Simulation summary

## Cu3Sb, (100) film, about 9 Å thick, with Ag for the outermost Cu
LDA results
work function φ: 4.6 eV

## (110)-oriented rock-salt TiN surface (Fm-3m), 9.0 Å thick layer
PBE results
mean nearest-neighbour (NN) spacing: 2.053 Å
slab thickness between the outermost nuclei: 7.464 Å
shortest interatomic distance: 1.998 Å

## wurtzite ZnS, neutral interstitial Li (Li_i), 36-atom cell, Zn-rich growth conditions
PBEsol results
formation energy: 1.1 eV

## HfZrC2 (R-3m), P substituting for C, 1 in 14
PBE results
density of states N(E) averaged over approximately E_F ± 0.4 eV: 0.160 states/eV per atom

## ordered GeSe0.75Te0.25 (Cmc2_1)
rev-vdW-DF2 results
reciprocal of the direction-averaged inverse hole effective mass: 0.341 m_0

## manganese chloride MnCl3 (P3_212), two-dimensional crystal, 2-layer
PBE results
remark: not the ground state
valence band maximum below the vacuum level: 6.5 eV

## rock-salt YSe, neutral Se self-interstitial (Se_i), 32-site supercell
r²SCAN results
maximum atomic displacement in the host lattice: 0.452 Å

## alpha-Sn
GFN1-xTB (tight binding) results
Hill shear modulus: 17.58 GPa
Young's modulus E in the Hill approximation: 47.97 GPa
c11: 74.61 GPa
c12: 50.91 GPa
c44: 22.91 GPa
isotropic Poisson ratio (VRH): 0.364
measured: C11 = 69.1 GPa (α (diamond cubic)), C12 = 29.3 GPa (gray tin, 300 K), C44 = 36.2 GPa (inelastic neutron scattering); Sn (I41/amd): shear modulus = 18.4 GPa (cast), Poisson's ratio = 0.33 (293 K, annealed); Sn (β, I41/amd): Young's modulus = 54 GPa

## zirconium titanium selenide ZrTi2Se6, two-dimensional crystal
RPBE results
ω_max(Γ) of the simulation cell: 272.6 1/cm

## RbNaHI (P4mm)
HSE06@PBE results
computed minimum direct band gap: 4.602 eV

## SbVSe4 (P2/m)
PBE+D3(BJ) results
total magnetic moment per atom: 0.1 μB/atom

## Al8P4Sb3As (R3m), neutral Sb vacancy, 32-atom cell
HSE06 results
computed E_LUMO − E_HOMO: 0.000 eV